Calculated properties

When BaFePtO6 (P-31c) (spins ferromagnetic) is calculated with HSE, the magnetic moment is 0.22 μ_B/atom.
We ran TPSS on manganese ditelluride (#186) (with the lattice vectors of TiTe₂) and found that its magnetic moment is 1.02 μ_B/atom.
When MnFe₉CoPt (#139) (ordered I4/mmm structure with 0% unlike-atom pairs) is calculated with r²SCAN, the magnetic moment is 2.54 μ_B/atom.
We ran WC on MnWC₂ (#194) (with the lattice vectors of MnWN₂) and found that its magnetic moment is 0.13 μ_B/atom.
When PbMn₂Cl₆ (#162) (uniaxial ε_[0001] = +2%, ε⊥ = 0) is calculated with DFT-LDA, the magnetic moment is 1.11 μ_B/atom.
We ran GGA-PBEsol on FeNi₅ (#65) and found that its magnetic moment is 0.96 μ_B/atom.
We ran rSCAN on K₂VFCl₄ (#123) and found that its magnetic moment is 0.25 μ_B/atom.
We ran DFT-LDA on Ti₄NbCu₃ (#123) and found that its magnetic moment is 0.21 μ_B/atom.
When CeAs5 (P21/m) (at 3 GPa) is calculated with HSE, the magnetic moment is 0.17 μ_B/atom.
When HfCrNi₆ (#25) is calculated with GGA-PBEsol, the magnetic moment is 0.00 μ_B/atom.
We ran GGA-PBEsol on Fe₃Ni₄ (#146) and found that its magnetic moment is 1.47 μ_B/atom.
We ran r²SCAN+rVV10 on Sn₃VS₂Se₆ (#156) and found that its magnetic moment is 0.09 μ_B/atom.
We ran HSE on RbLi2CrO4 (I-42m) (spins alternating (110) planes) and found that its magnetic moment is 0.00 μ_B/atom.
We ran rev-vdW-DF2 on CoNiCl₆ (#162) (+1% [0001] uniaxial strain) and found that its magnetic moment is 0.12 μ_B/atom.
When ErPdAs (#216) (with the lattice vectors of ErPdSb) is calculated with PBEsol+SOC, the magnetic moment is 0.85 μ_B/atom.
When Fe₅Ga₂Si (#139) is calculated with GGA-PBEsol, the magnetic moment is 0.30 μ_B/atom.
When Cu3Au-type VPt₃ (at a pressure of 3 GPa) is calculated with v2-sregTM, the magnetic moment is 0.32 μ_B/atom. Measurements on VPt3 (Pm-3m) at ambient pressure find a saturation moment per atom of 0.025 μB (4.2 K, high-field magnetization to 150 kOe).
We ran r²SCAN on FeAu₇ (#225) and found that its magnetic moment is 0.41 μ_B/atom.
When Ca₂VO₄ (#55) (spins antiparallel between neighbouring (010) planes) is calculated with r²SCAN+SOC, the magnetic moment is 0.00 μ_B/atom.
We ran vdW-DF2 on ZrRuCoMg (#216) (with the lattice vectors of ZrRuCoAl) and found that its magnetic moment is 0.00 μ_B/atom.
When Sc₂FeVO₆ (#146) (-1.6% biaxial strain parallel to (0001)) is calculated with r²SCAN, the magnetic moment is 0.67 μ_B/atom.
We ran BEEF-vdW on Zr₂CrRh (#65) and found that its magnetic moment is 0.22 μ_B/atom.
We ran GGA-PBEsol on KSmSe₂ (#166) and found that its magnetic moment is 1.25 μ_B/atom.
We ran r²SCAN on CsRb₃Mn₂Sb₄ (#38) and found that its magnetic moment is 0.80 μ_B/atom.
When Ni₄Si (#129) is calculated with r²SCAN, the magnetic moment is 0.16 μ_B/atom.
We ran r²SCAN on Heusler TiCo₂Ga and found that its magnetic moment is 0.25 μ_B/atom. When it is measured, the saturation moment per atom is 0.205 μB (L2_1).
We ran GGA-PBEsol on H4MnAs3NS6 (R3) and found that its magnetic moment is 0.33 μ_B/atom.
When MgMn₅Se₆ (#189) is calculated with PBEsol+SOC, the magnetic moment is 2.06 μ_B/atom.
When Pr₂ZrO₂ (#139) is calculated with MS1 (remark: doubtful: the cells may be in different spin or electronic states, so their differences needn't come from the stated change), the magnetic moment is 0.23 μ_B/atom.
We ran GAM on BaVF₆ (#148) (remark: doubtful) and found that its magnetic moment is 0.12 μ_B/atom.
We ran PBEsol+U on KSmS₂ (#166) and found that its magnetic moment is 1.24 μ_B/atom.
When VPtS₄ (#10) (with the lattice vectors of NbPtS₄) is calculated with r²SCAN, the magnetic moment is 0.17 μ_B/atom.